the (11-20) In3PAsSb surface (P3m1) (8.7 Å thick) was studied in HSE, where its electron affinity equals 3.71 eV.
the (11-20) ordered In0.5Ga0.5Sb surface (P3m1) (9.1 Å thick) was studied in HSEsol, where its electron affinity equals 3.76 eV.
the (100) Pb3Cd2Te5 surface (C2/m) (19.2 Å thick) was studied in GGA-PBE, where its electron affinity equals 4.38 eV.
The (11-20) surface of GeS (R3m) (15.0 Å film) was studied in RPBE, where its electron affinity equals 3.87 eV. Experiment gives GeS (Pnma) an electron affinity of 4.11 eV (photoemission ionisation energy minus band gap).
the (11-20) ordered Mg0.25Zn0.75O surface (P3m1) (4.9 Å thick) was studied in HSE06@PBE, where its electron affinity equals 3.77 eV.
the (10-10) lead monosulfide surface (P63mc) (7.1 Å thick) was studied in PW91, where its electron affinity equals 4.16 eV. Experiment gives PbS (Fm-3m) an electron affinity of 4.6 eV (300 K).
the (11-20) MgSnAs2 surface (R3m) (8.7 Å thick) was studied in vdW-DF-cx, where its electron affinity equals 4.63 eV.
Within GGA-PBEsol, the (11-20) YNbN2S surface (P-6m2) (3.6 Å thick) is found to have an electron affinity of 4.75 eV.
Within GGA-PBEsol, the (11-20) surface of Ge5SiC2 (P3m1) (7.2 Å film) is found to have an electron affinity of 4.36 eV.
Within r²SCAN+rVV10, a freestanding sheet of CaCdI4 (P2/m) (4 layers thick) is found to have an electron affinity of 4.02 eV.
The (11-20) surface of Cd2SSe (R3m) (4.2 Å film) was studied in HSE06@PBE, where its electron affinity equals 3.58 eV.
A freestanding sheet of CdSnS2 (R3m) (1-layer) was studied in PBE0@PBE (remark: doubtful), where its electron affinity equals 4.87 eV.
Within r²SCAN+D3(BJ), a freestanding sheet of Hf3SSe3Te2 (Cm) (2 layers thick) is found to have an electron affinity of 4.83 eV.
Within GGA-PBEsol, the (10-10) surface of Ca2NH (P-3m1) (15.0 Å film) is found to have an electron affinity of 1.36 eV.
Within HSE06@PBE, the (11-20) BaCa2S3 surface (P-3m1) (8.3 Å thick) is found to have an electron affinity of 1.63 eV.
A freestanding sheet of silicon(IV) sulfide (P42/nmc) (3 layers thick) was studied in LDA, where its electron affinity equals 4.32 eV.
Within PBE+D3(BJ), a freestanding sheet of 2H-stannic sulfide (5 layers thick) is found to have an electron affinity of 5.21 eV. When SnS2 (P-3m1) is measured, the electron affinity is 4.16 eV (single crystal, 300 K, slight surface contamination, possible band bending, XPS and IPES).
Within r²SCAN+D3(BJ)-ATM, a freestanding sheet of Hf2ZrSe6 (P-31m) (4 layers thick) is found to have an electron affinity of 5.10 eV.
Within r²SCAN, the (001) titanium(IV) oxide-II surface (9.8 Å thick) is found to have an electron affinity of 4.41 eV. Experiment gives TiO2 (phase not stated) an electron affinity of 4.1 eV (from conduction band minimum versus vacuum).
A freestanding sheet of ordered PbS0.5Se0.5 was studied in r²SCAN (remark: doubtful), where its electron affinity equals 2.74 eV.
the (110) rock salt rubidium bromide surface (12.4 Å thick) was studied in r²SCAN, where its electron affinity equals 1.26 eV.
the (11-20) ordered In0.5Al0.5P0.5As0.5 surface (R3m) (8.2 Å thick) was studied in GGA-PBE, where its electron affinity equals 3.95 eV.
The (11-20) surface of Zn2PI (R3m) (4.0 Å film) was studied in HSE06@PBE, where its electron affinity equals 2.94 eV.
the (11-20) ordered In0.6Al0.4As0.4Sb0.6 surface (R3m) (6.7 Å thick) was studied in GGA-PBE, where its electron affinity equals 4.51 eV.